Computed values

Within DFT (PBEsol), Al4PAs2Sb (space group I-42m) is found to have a bulk elastic modulus of 70 GPa.
Within HSEsol, TiCr3O6 (space group R3) is found to have a largest local magnetic moment (spin contribution) of 2.377 Bohr magnetons.
Within PW91, SnMgSe2 (space group P4mm) is found to have a calculated minimum direct energy gap of 0.569 eV.
Zr2CIn MAX phase was studied in PW91, where its DOS near E_F (about ±0.2 eV) equals 0.287 states/eV per atom.
Within DFT (PBE), NiAs-type ScTe (space group P63/mmc) ((0001) plane strained biaxially by +3%) (remark: doubtful) is found to have an avg. Fermi velocity v_F of 3.359 10⁵ m/s.
In experiments on ZnO (P63mc), the highest zone-centre phonon is 552 cm⁻¹ (the silent B1 mode, at 10 K, by inelastic neutron scattering, on a single crystal). B1 ZnO ((001) plane strained biaxially by -1%) was studied in DFT (PBEsol) (remark: without LO-TO splitting), where its highest Γ-point phonon frequency equals 270 cm-1.
Within DFT-LDA, NbInMg4O8 (space group I-4) is found to have a m_e* of 0.41 m_0.
Within DFT-LDA, Sc3Y2N5 (space group R-3m) ((0001) plane strained biaxially by +1%, remaining dimensions unchanged) is found to have a strain energy of 3.582 meV/atom and an average of the two in-plane principal stresses (tension taken as positive) of 4.843 GPa.
In the lab, unstrained SiO2 (P6222) shows a volume of 13.23 Å³/atom (diffraction). SiO2 (space group P6222) ((11-20) plane strained biaxially by +3%) was studied in DFT-LDA, where its V/N equals 13.9 Å³/atom.
hexagonal Ni2In (space group P63/mmc) was studied in LDA (VWN) (remark: doubtful: the average over energy may be far from the value at the Fermi level itself, and can even change the other way), where its DOS near E_F (about ±0.2 eV) equals 0.656 states/eV per atom.
In the lab, unstrained RuSrO3 (orthorhombic distorted perovskite (GdFeO3 type), Pnma) shows a saturation moment per atom of 0.28 μB (high-field magnetization). tetragonal perovskite RuSrO3 (space group I4/mcm) ((001) plane strained biaxially by -2.4%, remaining dimensions unchanged) was studied in DFT (PBE), where its net magnetic moment μ equals 0.35 μ_B/atom.
Fe6CoNi (space group P4/mmm) was studied in MACE-MPA-0 (machine-learned potential), where its bulk elastic modulus equals 196 GPa.
Within optB86b-vdW, TiSi (space group Cmmm) ((010) plane strained biaxially by +0.5%) is found to have a V/N of 14.5 Å³/atom.
Ba2SrTi3O9 (space group Cmmm) was studied in SevenNet-0 (machine-learned potential), where its formation energy per atom equals -3.14 eV/atom.
Within GFN1-xTB (tight binding), Ge4C (space group C2/m) is found to have a V/N of 19.3 Å³/atom.
NiNbSi (space group F-43m) (at 6 GPa) was studied in revPBE, where its minimum optical phonon frequency ω_min at the Γ point (imaginary modes negative) equals 260.0 cm-1.
Within DFT (PBE), columbite Nb2CaO6 ((001) plane strained biaxially by +1.5%, remaining dimensions unchanged) is found to have a calculated energy gap of 3.81 eV.
Experiment gives Ni (Fm-3m) a volume of 10.94 Å³/atom (diffraction). gamma-Ni was studied in DFT (PBE), where its V/N equals 10.8 Å³/atom.
Within rigid-ion Morse (force field), SnSiGe2O8 (space group P2/m) (+2.25% shear strain between [001] and [010]) is found to have a minimum optical phonon frequency ω_min at the Γ point (imaginary modes negative) of -116.4 cm-1.
Mg2GeSiO6 (space group R3) ([11-20]–[0001] shear strain: +4.5%) was studied in DFT (PBE), where its calculated minimum direct energy gap equals 4.509 eV.
Measurements on unstrained GaSe (R3m) find a band gap of 2.0 eV. Within optB88-vdW, 3R-GaSe ((0001) plane strained biaxially by -2%) is found to have a calculated energy gap of 0.97 eV.
MgCdSSe (space group Pmm2) was studied in DFT (PBEsol), where its elastic-constant Debye temperature T_D equals 228.2 K.
Within DFT-LDA, NbTa2N3 (space group P-6) is found to have a unit-cell edge length a of 5.156 Å, a lattice constant c of 2.876 Å, a mass per unit volume of 12.46 g/cm³ and an avg. NN distance r_NN of 2.062 Å.
Within DFT (PBEsol), MnMg3O4 (space group Pm-3m) is found to have a unit-cell edge length a of 4.262 Å, a mass per unit volume of 4.114 g/cm³, an avg. NN distance r_NN of 2.131 Å, a min. Mg–1NN distance of 2.131 Å and a longest center-to-vertex distance in the Mg coordination polyhedron of 2.131 Å.